Calculated properties

r²SCAN+rVV10 run on Pb2CdO2Cl2 (C2/m, monoclinic) finished: ΔHf = -1.43 eV/atom
VASP (PBE, half hole) run on O-bridged dimer structure HO-Si-O-Si-OH finished: O 1s BE shift = 0.79 eV
HSE06, with the vacuum from r²SCAN+rVV10 run on MgHgGeS4 (110) (I-4, tetragonal), against: ZnO finished: IP (HSE06) = 7.11 eV, depth of the HSE06 conduction band minimum below the vacuum level = 4.44 eV
r2SCAN run on ThRhSn (P-62m, hexagonal) finished: magnetic moment = 0.00 μB per atom
Our DFT code (PBE) run on Rh(111) (T = 200 °C) finished: d-band center εd = -1.98 eV, lowest energy of exchange with the subsurface layer = 0.00 eV, adsorption energy of CO = -1.82 eV, stretching frequency ν(C–O) for top-site CO = 2029 1/cm, Θ_CO = 0.75 ML
r2SCAN run on Tb2Ni3Ir (R-3m) finished: density ρ = 12.09 g cm⁻³, E_compound − E_competing phases = -8 meV atom⁻¹, density of states at the Fermi level = 1.06 per eV per atom
Our DFT code (r²SCAN) run on niobium-doped WS2 containing 20 mol% MoS2, with a dopant concentration of 10^20.6 cm⁻³, grown at 1000 °C and anion share 0.8 (remark: in holes, at the solubility limit) finished: base-10 logarithm of the doping limit per cm³ = 20.81
r²SCAN+rVV10 run on perovskite strontium hafnium sulfide finished: ΔHf = -2.11 eV/atom
r²SCAN+rVV10 run on LaPoF (10-11) (P6_3/mmc, hexagonal) finished: specific surface energy = 0.71 J m-2
HSE06 run on Th5N6H2 (R-3m, rhombohedral) finished: computed Eg (direct) = 2.84 eV
VASP (LDA) run on Sn knocked out of InP at +2% strain finished: min. incident e⁻ energy for displacement = 406 keV, Frenkel pair formation energy = 5.23 eV, return barrier = 0.619 eV, ΔV_rel of the defect pair = 0.215 Å3
r²SCAN+D4 run on B2SeS (P2/m) finished: magnetic moment = 0.00 μB per atom
r2SCAN run on Mg2Hf3Pd2 (I4/mmm, tetragonal) finished: computed band gap Eg = 0.00 eV
r2SCAN run on Rh3Ga2Ge5 (Fmm2, orthorhombic) finished: ΔHf = -0.40 eV/atom
PBE run on Th2Pd (I4/mcm), (101) surface finished: specific surface energy = 1.24 J m-2
PET-MAD run on LaIrIn (P-62m), (11-21) surface finished: non-dissociative N2 adsorption energy for structures optimised and evaluated with a machine-learning interatomic potential = -0.49 eV
PBE run on Y4Sb3 (I-43d) finished: ΔHf = -1.04 eV/atom
r²SCAN+rVV10 run on niobium oxide trifluoride (010) (Imm2, orthorhombic) finished: semi-local DFT ionization potential (IP) = 9.99 eV, electron affinity χ from a semilocal functional = 5.77 eV
r2SCAN run on silver zinc iodide (Fd-3m, cubic) finished: ΔHf = -0.43 eV/atom
r²SCAN+rVV10 run on anti-Ruddlesden-Popper Na4OI2 finished: density ρ = 3.58 g cm⁻³, E_compound − E_competing phases = -6 meV atom⁻¹, cohesive energy Ec = 2.93 eV/atom
Our DFT code (PBEsol) run on Si: the Si(001) surface with 1 F added and 3 Si removed, structure c3ea34 finished: E − E_start = -1.15 eV
PBE run on Cl–Si(O)(O)–Si–Cl dimers at −0.5% strain finished: strain plus steric repulsion energy = 0.98 eV per dimer, E_ion = 5.59 eV
HSE06 run on WSe3Cl (P-1) finished: computed band gap Eg = 0.79 eV
PBE run on H3CO–Si–Si(NH)–H surface dimer under +1.5% strain finished: strain plus steric repulsion energy = 1.19 eV per dimer, E_ion = 3.77 eV
r2SCAN run on Hf2Au (I4/mmm, tetragonal) finished: magnetic moment = 0.00 μB per atom
RPBE run on Cu3Pd/Rh(111) at +2% strain, 90 °C finished: lowest energy of exchange with the subsurface layer = 0.63 eV, adsorption energy of CO = -1.18 eV
r²SCAN+rVV10 run on bismuth thiochloride (10-1) (P2_1/m, monoclinic) finished: VBM depth below vacuum = 6.65 eV
r2SCAN run on beta-Ga2O3 (C2/m) finished: atomic volume = 10.5 Å^3/atom; vs measured: volume 10.44 Å³/atom (273 K, diffraction)
PET-OMATPES, in a cluster expansion on structures that the potential relaxed and DFT didn't run on Heusler Co2TiSn, pair: Sn Ti (remark: or higher) finished: critical temperature for disordering predicted by a machine-learned interatomic potential's cluster expansion = 4000 K, onset temperature of the fully disordered phase (ML-potential cluster expansion) = 4000 K
r²SCAN+rVV10 run on Cs2SnCl4 (Fmm2, orthorhombic) finished: computed band gap Eg = 2.04 eV
r2SCAN run on NbSiSb (I4/mmm, tetragonal) finished: atomic volume = 18.4 Å^3/atom
PBE run on BaAl2 (Fd-3m, cubic) finished: magnetic moment = 0.00 μB per atom